Sc₆GaSe₃S₂ (space group C2/m, monoclinic)
functional: r2SCAN
mean Bader effective charge QB of Sc: 1.60 e
mean Bader effective charge QB of Ga: -1.89 e
mean Bader effective charge QB of Se: -1.46 e
mean Bader effective charge QB of S: -1.66 e

tetradymite-type Sb₂Te₂Se (space group R3̄m, rhombohedral)
functional: HSE06
theoretical band gap: 0.35 eV
observed: band gap = 0.34 eV (296 K, optical transmission)